Simulation summary

crystal, space group, system, theory, remark, result, experimental value
As3 Ga3 In1 P1, R3m, +3% uniaxial strain along [1-100], HSE06, -, computed min. direct gap 0.671 eV, -
Ge1 O4 Ti1, I4̄m2, -, SCAN+rVV10, -, computed min. direct gap 3.110 eV, -
Al2 N4 Sc1 Y1, P2/m, on the lattice of ScInAl2N4, HSE06, -, computed min. direct gap 1.699 eV, -
Al3 As1 Ga2 P4, Imm2, -, HISS, -, computed min. direct gap 2.583 eV, -
tetragonal SrHfO3, I4/mcm, +0.75% biaxial strain in the (110) plane, HSE06, -, computed min. direct gap 5.636 eV, "SrHfO3 (Pnma): band gap = 6.1 eV (film, spectroscopic ellipsometry)"
Cl1 F2 K1, P6₃/mmc, -, PBEsol, -, computed min. direct gap 3.158 eV, -
MgCd5S2Te4, P3m1, -, TM, -, computed min. direct gap 0.446 eV, -
P1 Si1, R3m, +1% uniaxial strain along [1-100], OFR2, -, computed min. direct gap 1.987 eV, unstrained P1 Si1 (Cmc21): band gap = 1.71 eV
Ca3 O4 V1, P2/c, -, HISS, -, computed min. direct gap 4.325 eV; maximum atom-resolved spin moment 2.477 Bohr magnetons, -
Al1 As1 Ga2 Sb2, Imm2, -, LAK, -, computed min. direct gap 1.278 eV, -
Al4 Ge1 O10 Ti1, Amm2, -, HSE06, -, computed min. direct gap 5.227 eV, -
Al1 As1 Ga1 Sb1, Pmm2, -2.4% biaxial strain in the (001) plane, SG4, doubtful: the gap is so narrow that the bands may be crossed or inverted, computed min. direct gap 0.272 eV, -
Al1 Cu2 Ga1 S4, I4̄, -, ωB97X, -, computed min. direct gap 7.366 eV, -
Li2 O1, P4₂/mnm, -3.6% biaxial strain in the (110) plane, r2SCAN+D3(BJ)-ATM, -, computed min. direct gap 4.059 eV, -
As1 N1 Sr2 Zn1, P2₁/m, -, PBEsol, -, computed min. direct gap 0.792 eV, -
As1 B2 Sb1, P4̄m2, -, r2SCAN, -, computed min. direct gap 1.015 eV, -
Hg1 K2 P2 Rb2, R3̄m, -, HSE06, -, computed min. direct gap 1.591 eV, -
K2 O3 Pb1, Cmc2₁, -, TPSSh, -, computed min. direct gap 2.471 eV, -
ordered Cd₀.₇₅Zn₀.₂₅Se, P4̄3m, at 10 GPa, HSE06, -, computed min. direct gap 2.070 eV, -
ordered Ga₀.₅Al₀.₅N, Pmmn, +3% shear strain between [010] and [001], PBEsol+D3(BJ), -, computed min. direct gap 2.183 eV, -
As1 Ba4 Bi2 Sb1 Zn2, Cm, on the lattice of Sr4Zn2SbAsBi2, PBE0, -, computed min. direct gap 1.254 eV, -
Ge1 Hg1 Li2 S2 Te2, C2, -, PBEsol+D3(BJ), -, computed min. direct gap 1.089 eV, -
Ag1 Al1 S2, P6₃/mmc, -, PBEsol, -, computed min. direct gap 1.855 eV, "Ag1 Al1 S2 (chalcopyrite, I-42d): band gap = 3.13 eV"
Ge1 Sb2 Se4, R3̄m, at 1.5 GPa, HISS+SOC, -, computed min. direct gap 0.238 eV, -
CuCN, P6mm, -, r2SCAN+D3(BJ), -, computed min. direct gap 1.573 eV, -
BaZnO2, P3121, "-3.6% uniaxial strain along [0001], other dimensions held", DD-r2SCANH, -, computed min. direct gap 5.266 eV, -
Ge1 Ir1 V1, F4̄3m, -, PBEsol, -, computed min. direct gap 1.016 eV, -
As1 Be1 Li1, P6₃mc, -, DD-RSH-CAM, -, computed min. direct gap 2.409 eV, -
In1 N4 Sc1 Y2, P4mm, -1% biaxial strain in the (001) plane, HSE06, -, computed min. direct gap 1.437 eV, -
Se4 Sn1 Zn2, I4̄, -, r2SCAN, -, computed min. direct gap 1.262 eV, -
gamma-GaSe, R3m, -2% uniaxial strain along [1-100], HSE06+D3, -, computed min. direct gap 2.113 eV; E_strain 2.723 meV/atom; stress along the uniaxial loading direction (positive for tension) -1.948 GPa, unstrained GaSe (R3m): band gap = 2.1 eV (Photoluminescence)
rhombohedral LiNbO₃, R3c, +2.4% shear strain between [0001] and [1-100], HSE06, -, computed min. direct gap 5.009 eV, "unstrained LiNbO3 (R3c): smallest direct gap = 3.8 eV (single crystal, optical absorption)"